Simulation summary

Formula	Symmetry	System	Method	Remark	Result	experiment
germanium monosulfide (GeS)	-	atomically thin sheet, +2.4% equibiaxial in-plane strain	LDA	-	direction-averaged hole mass m_h (harmonic mean) 0.631 m₀	-
nickel(II) bromide (NiBr₂)	-	atomically thin sheet, same cell size and shape as NiCl₂	PW91+U	-	net magnetization 0.7 μB/atom	-
SnO	Pmn21	-2% uniaxial strain along [001]	PBE+D3(BJ)	-	volume per atom 19 Å3/atom	unstrained SnO (P4/nmm): volume = 17.46 Å³/atom (diffraction)
MgY2Te4	P-6m2	-	PBE	doubtful	low-frequency dielectric constant 14	-
AuLi₂	R3m	-	SCAN	doubtful: it includes the strain energy of another functional's geometry	formation energy -0.3 eV atom⁻¹	-
ordered Ta₀.₅Nb₀.₅Al₃	Cmmm	(010) in-plane biaxial strain of -0.75%	PBE	-	D(E) averaged from about 0.2 eV below to about 0.2 eV above E_F 0.135 states/eV per atom	-
Co₃Ru₃WTa	P4mm	(001) in-plane biaxial strain of -0.75%	revTPSS	-	D(E) averaged from about 0.2 eV below to about 0.2 eV above E_F 0.794 states/eV per atom; energy relative to the unstrained structure 2.008 meV atom⁻¹; mean biaxial stress (tension positive) -3.350 GPa	-
Ru₂TaSrSi₂	P4mm	-	MACE-MPA-0 (machine-learned potential)	-	bulk modulus K 72 GPa	-